DFT results

Ti4Zn2AlGa5 (Cm) by PET-OMAD-S (machine-learned potential) => incompressibility 106 GPa
As1 P6 Sb1 (R3) by r2SCAN meta-GGA => incompressibility 40 GPa
B8 V1 W3 (P6/mmm) by MACE-MPA-0 (machine-learned potential) => incompressibility 285 GPa
RbKCuAs (Ama2) by r2SCAN meta-GGA => incompressibility 22 GPa
Ge1 Pt5 Sc2 (Pbam) by DFT (PBEsol) => incompressibility 196 GPa
Al1 C2 Ta2 Zr3 (P3m1) by SevenNet-0 (machine-learned potential) => incompressibility 131 GPa
H4 Ni1 Rb2 (I4/mmm) by PET-OMat-S (machine-learned potential) => incompressibility 14 GPa
Sr1 Te1 (P63/mmc) by DFT (PBEsol) => incompressibility 35 GPa; vs measured: Sr1 Te1 (Fm-3m): bulk modulus = 39.5 GPa (powder)
Ti2Rh8Zn3InGa2 (I4/mmm) by PET-MAD-S 1.6 (machine-learned potential) => incompressibility 172 GPa
V2Al3 (P4132) by DFT (PBEsol) => incompressibility 131 GPa
Al3 Ca3 Sn2 Zn1 (P-62m) by PET-OMat-S (machine-learned potential) => incompressibility 47 GPa
C3 Hf1 Ru9 Zr2 (P-3m1) by SevenNet-l3i5 (machine-learned potential) => incompressibility 257 GPa
Hg1 S2 Se1 Zn2 (P3m1) by Stillinger-Weber (force field) => incompressibility 77 GPa
ScInSnF6 (P3) by vdW-DF-C09 => incompressibility 29 GPa
Co3 Ge1 Mo1 Si3 (P1) by PET-OMat-S (machine-learned potential) => incompressibility 176 GPa
Al2 Hf3 Zr1 (P-3m1) by DFT (PBEsol) => incompressibility 117 GPa
Nb1 Ta3 Zn12 (P-6m2) by DFT (PBEsol) => incompressibility 119 GPa
Ag1 Cu2 S8 Ti3 (R-3m) by PET-MAD-S 1.6 (machine-learned potential) => incompressibility 88 GPa
YLu3S4Te2 (C2) by PET-OMat-S (machine-learned potential) => incompressibility 47 GPa
Ru2Ir2Co5Pt (C2/m) by MACE-MPA-0 (machine-learned potential) => incompressibility 252 GPa
Ir4 Li3 Na1 Sn4 Ti4 (P-43m) by MACE-MPA-0 (machine-learned potential) => incompressibility 153 GPa
Ga4 La3 Pd4 (Immm) by r2SCAN meta-GGA => incompressibility 83 GPa
Co2 Fe1 Ni5 (Cmmm) by PET-OMat-S (machine-learned potential) => incompressibility 184 GPa
Ga2 N2 Nb3 Ta3 (Cm) by r2SCAN meta-GGA => incompressibility 231 GPa